Simulation summary

Ba2HfZrP4 (space group #10) by DFT-HSE06 → mean atomic volume 25 Å^3/atom
MgLaPd2 (space group #123) by WC → mean atomic volume 20 Å^3/atom
ramsdellite TiO2 (space group Pnma) by PET-OMAD-S (machine-learned potential) → mean atomic volume 11 Å^3/atom; vs experiment: volume = 11.43 Å³/atom (diffraction)
ilmenite NiTiO3 (space group R-3), -1.5% uniaxial strain along [0001] by B3LYP (remark: not the ground state) → mean atomic volume 10 Å^3/atom; vs experiment: unstrained NiTiO3 (R-3): volume = 10.11 Å³/atom (diffraction)
BaAlInO4 (space group #173) by DFT-PBEsol → mean atomic volume 17 Å^3/atom
Pd4CuAl3 (space group #123) by DFT-r2SCAN → mean atomic volume 14 Å^3/atom
MgCdSi2Sb4 (space group #82) by DFT-PBEsol → mean atomic volume 30 Å^3/atom
MgCdHg2Te4 (space group #6) by r2SCAN+D3(BJ)-ATM → mean atomic volume 35 Å^3/atom
Mg3Lu (space group #225) by SevenNet-0 (machine-learned potential) → mean atomic volume 24 Å^3/atom
Pb2Si3Ge5 (space group #160) by DFT-HSE06 → mean atomic volume 25 Å^3/atom
Ta3NbHf2C6 (space group #156) by OFR2 → mean atomic volume 11 Å^3/atom
Y2CoZnC (space group #123) by DFT-PBEsol → mean atomic volume 17 Å^3/atom
Ag4Pt2GaSi (space group P-6m2) by DFT-PBEsol → mean atomic volume 17 Å^3/atom
TaNbPd4 (space group #47) by r2SCAN+SOC → mean atomic volume 16 Å^3/atom
RbLiSe (space group #129) by DFT-r2SCAN → mean atomic volume 27 Å^3/atom
GaAlP2 (space group #160) by PET-OMAD-S (machine-learned potential) → mean atomic volume 20 Å^3/atom
Li2MgTiSe4 (space group #82) by SevenNet-l3i5 (machine-learned potential) → mean atomic volume 26 Å^3/atom
Ta5Mo (space group #164) by SevenNet-0 (machine-learned potential) → mean atomic volume 18 Å^3/atom
PdPtAuCu2 (space group #8), at 10 GPa by PET-OMat-S (machine-learned potential) → mean atomic volume 14 Å^3/atom
post-perovskite MgGeO3 (space group Cmcm), -1% biaxial strain in the (100) plane by DFT-r2SCAN → mean atomic volume 9 Å^3/atom; vs experiment: unstrained MgGeO3 (C2/c): volume = 10.88 Å³/atom (293 K, diffraction)
In3Ga3SSe5 (space group #8), (001) plane strained biaxially by +1.5% by SevenNet-0+D3(BJ) (machine-learned potential) → mean atomic volume 27 Å^3/atom
MoN2 (space group P63/mmc), +1.6% uniaxial strain along [1-100] by optB86b-vdW → mean atomic volume 10 Å^3/atom
Ba3Pd3Zn3CdSi2 (space group #8) by DFT-r2SCAN → mean atomic volume 25 Å^3/atom
In2SrCl2Br2 (space group #12) by DFT (LDA) → mean atomic volume 30 Å^3/atom
Zr2TiGeO8 (space group C222) by PET-OMAD-S (machine-learned potential) → mean atomic volume 13 Å^3/atom
Bi4Se3O4 (space group #38) by DFT-PBEsol → mean atomic volume 19 Å^3/atom
YZrAs (space group #129) by r2SCAN-L → mean atomic volume 22 Å^3/atom
CaZn3Au4 (space group #123) by HISS+SOC → mean atomic volume 18 Å^3/atom
Ga4N3P (space group P3m1) by rev-vdW-DF2 → mean atomic volume 14 Å^3/atom
AgGa2AsTe2 (space group I-4m2) by DFT-HSE06 → mean atomic volume 28 Å^3/atom
AlInN2 (space group #31) by DFT-PBEsol → mean atomic volume 13 Å^3/atom
Sc3ZnO (space group #221) by MS0 → mean atomic volume 17 Å^3/atom